First-principles data

| Compound | Symmetry | Case | Method | Remark | Result | measured |
|---|---|---|---|---|---|---|
| body-centered cubic K | - | (111) surface plane, film thickness 12.0 Å | r²SCAN | doubtful | electronic density of states near the Fermi level (within about 0.2 eV) 0.838 states/eV per atom | - |
| TaAsCl | R3m | two-dimensional crystal, layer count 1 | r²SCAN | - | electronic density of states near the Fermi level (within about 0.2 eV) 0.447 states/eV per atom | - |
| Sn₄As₃ | R3̄m | (101̄1) surface plane, film thickness 7.0 Å | r²SCAN | doubtful | electronic density of states near the Fermi level (within about 0.2 eV) 0.264 states/eV per atom | - |
| TaNbAsP | Imm2 | - | PBE | - | electronic density of states near the Fermi level (within about 0.2 eV) 0.150 states/eV per atom; avg. Fermi velocity vF 3.470 10⁵ m/s | - |
| Zr3NbC4 | R-3m | (11-20) surface, 8.2 Å film | PBE | - | electronic density of states near the Fermi level (within about 0.2 eV) 0.314 states/eV per atom | - |
| rock-salt TiC | Fm-3m | - | LDA | - | electronic density of states near the Fermi level (within about 0.2 eV) 0.154 states/eV per atom; avg. Fermi velocity vF 5.532 10⁵ m/s | - |
| AuGa | Pnma | (100) surface plane, film thickness 9.3 Å | LDA | - | electronic density of states near the Fermi level (within about 0.2 eV) 0.378 states/eV per atom | - |
| L10 CoPt | P4/mmm | - | PBEsol | - | electronic density of states near the Fermi level (within about 0.2 eV) 1.100 states/eV per atom; avg. Fermi velocity vF 3.841 10⁵ m/s; spin polarisation near the Fermi level -63.92 %; maximum site-projected spin moment 1.924 μB | ordered moment = 1.7 μB (for Co, on a powder) |
| Nb₃VC₂N₂ | P6̄m2 | - | PBE | - | electronic density of states near the Fermi level (within about 0.2 eV) 0.503 states/eV per atom | - |
| rock-salt TaC | - | - | r²SCAN | - | electronic density of states near the Fermi level (within about 0.2 eV) 0.299 states/eV per atom; avg. Fermi velocity vF 10.08 10⁵ m/s | - |
| ordered In₀.₅Ga₀.₅Bi | P4̄m2 | (001) surface plane, film thickness 4.8 Å | PBEsol | doubtful | electronic density of states near the Fermi level (within about 0.2 eV) 0.297 states/eV per atom | - |
| LiYGa₄ | P6̄m2 | (112̄0) surface plane, film thickness 6.5 Å | PBE | - | electronic density of states near the Fermi level (within about 0.2 eV) 0.624 states/eV per atom | - |